Calculated properties

Ga5InSeTe5, nanosheet, both in-plane lattice constants changed by +1.5%; RPBE (remark: doubtful); electron affinity: 3.98 eV
monoclinic LuO7ScSi2 (C2, monoclinic), +0.8% (010) biaxial strain; MACE-MPA-0 (machine-learned potential); volume: 12.4 Å³/atom
NbMoSe4, sheet, +2.25% biaxial strain in its plane; revPBE; work function: 5.47 eV
SnPtS4 (C2/m), +3% biaxial strain in the (001) plane; GLLB-SC; hole mass (harmonic mean over directions): 0.754 m_e
wurtzite aluminum antimonide (P6_3mc, hexagonal); DFT-LDA; density: 4.345 g/cm³; mean distance to the nearest neighbour: 2.640 Å; lattice constant a: 4.303 Å; lattice constant c: 7.090 Å; mean distance from the Sb site to its 4 nearest neighbours: 2.643 Å [measured: AlSb (cubic, F-43m): density = 4.26 g/cm³ (298 K)]
orthorhombic ClCsI2Sn (Pmmm, orthorhombic); r²SCAN; calculated band gap: 1.97 eV
tetragonal cadmium zinc selenide Cd2ZnSe3 (I-4m2, tetragonal), +2% (001) biaxial strain; GGA-PBE; volume: 28.0 Å³/atom
TaNi (P4/nmm), at 7.5 GPa; GGA-PBE; density of states within about 0.2 eV of the Fermi level: 0.536 states/eV per atom; mean Fermi velocity: 4.573 10⁵ m/s
trigonal manganese cadmium sulfide MnCd4S5 (P3m1, trigonal); GGA-PBE; density: 4.361 g/cm³; mean distance to the nearest neighbour: 2.523 Å; lattice constant a: 4.161 Å; lattice constant c: 33.77 Å; mean distance from the Cd site to its 4 nearest neighbours: 2.563 Å
rhombohedral palladium gallium bismuth sulfide Pd3GaBiS2 (R-3m, rhombohedral), -3% (10-10) biaxial strain; SevenNet-l3i5 (machine-learned potential); energy relative to the unstrained cell: 7.228 meV/atom; mean in-plane stress, positive in tension: -2.209 GPa
orthorhombic ordered Hg0.5Cd0.5Se0.25S0.25Te0.5 (Pmm2, orthorhombic); PW91; formation energy: -0.39 eV/atom
hexagonal BNi6Sn2 (P-62m, hexagonal); MACE-MPA-0 (machine-learned potential); elastic constant C44: 64.02 GPa; Poisson's ratio (Hill average): 0.379; longitudinal speed of sound in a polycrystal: 4.722 km/s; transverse speed of sound in a polycrystal: 2.087 km/s; elastic Debye temperature: 301.6 K
trigonal hafnium niobium vanadium nitride HfNb2V3N6 (P3m1, trigonal), ε_[11-20] = +1%, uniaxial; SevenNet-0 (machine-learned potential); energy relative to the unstrained cell: -15.61 meV/atom; uniaxial stress, positive in tension: 1.634 GPa
hexagonal tantalum zirconium nitride TaZrN2 (P-6m2, hexagonal); GGA-PBE; volume: 11.6 Å³/atom
trigonal BP2Sb (P3m1, trigonal); PET-MAD-S 1.6 (machine-learned potential); elastic constant C44: 0.63 GPa
SnReSSe3 (P3m1); PBE+D3(BJ); density: 7.366 g/cm³; mean distance to the nearest neighbour: 2.591 Å; lattice constant a: 3.519 Å; lattice constant c: 12.06 Å; mean distance from the Sn site to its 6 nearest neighbours: 2.707 Å
InAlN2 (P3m1), at 3 GPa; PET-OMat-S (machine-learned potential) (remark: without LO-TO splitting); highest zone-center phonon: 713 cm-1
orthorhombic AgAlSSe (I2_12_12_1, orthorhombic), -3% (001) biaxial strain; PBEsol+D3 (remark: without LO-TO splitting); highest zone-center phonon: 451 cm-1
trigonal MoS2Se2Ti (P3m1, trigonal), uniaxial [1-100] strain of -1.5%, laterally clamped; vdW-DF-cx (remark: doubtful); density of states within about 0.2 eV of the Fermi level: 0.217 states/eV per atom
trigonal lithium calcium magnesium oxide Li2Ca2Mg2O5 (P-3m1, trigonal); MACE-MPA-0 (machine-learned potential); bulk modulus: 118 GPa
orthorhombic niobium ruthenium oxide NbRu3O8 (Cmmm, orthorhombic), -1% (100) biaxial strain; GGA-PBE; longest distance from O to its first shell of neighbours: 2.068 Å; strain normal to the (100) plane: 0.469 %
hexagonal molybdenum ditelluride, -2% (0001) biaxial strain; HSE06@PBE; calculated smallest direct gap: 1.549 eV [measured: unstrained MoTe2 (P63/mmc): smallest direct gap = 1.06 eV (spectroscopic ellipsometry)]
tetragonal Ag2BrF (P4/nmm, tetragonal); revPBE (remark: doubtful: it relaxed to a cell whose proportions differ from the given one's by over 8%); electron effective mass: 0.38 m_e
hexagonal neodymium cobalt phosphide Nd2Co12P7 (P-6, hexagonal); GGA-PBE; volume: 12.3 Å³/atom
HfSn3S8, sheet; DFT-LDA; calculated smallest direct gap: 1.117 eV
rhombohedral ordered Mg0.2Zn0.8S0.8Se0.2 (R3m, rhombohedral); GGA-PBEsol; volume: 20.5 Å³/atom
tetragonal ordered SnCd0.5Zn0.5O2 (P4/mmm, tetragonal); MACE-MPA-0 (machine-learned potential); bulk modulus: 103 GPa
trigonal CoAgSn2 intermetallic (P-3m1, trigonal); GGA-PBEsol (remark: without LO-TO splitting); highest zone-center phonon: 226 cm-1
high-temperature clinoenstatite (magnesium metasilicate) (C2/c, monoclinic), P = 2.5 GPa; HSE06@PBE; calculated smallest direct gap: 6.871 eV [measured: MgSiO3 (enstatite, Pbca) at ambient pressure: band gap = 8.8 eV (300 K, normal-incidence specular reflectance)]
orthorhombic F2INaO2 (Cmcm, orthorhombic), (010) biaxial strain, ε∥ = +2.4%, ε⊥ = 0; HSE06@PBE; calculated smallest direct gap: 6.022 eV
ZnS (P63mc), +1.5% biaxial strain in the (0001) plane; GGA-PBEsol; strain normal to the (0001) plane: -0.954 %
CsSnCl2Br (P4/mmm), +2% biaxial strain in the (001) plane; GGA-PBEsol; energy relative to the unstrained cell: 5.596 meV/atom; mean in-plane stress, positive in tension: 1.159 GPa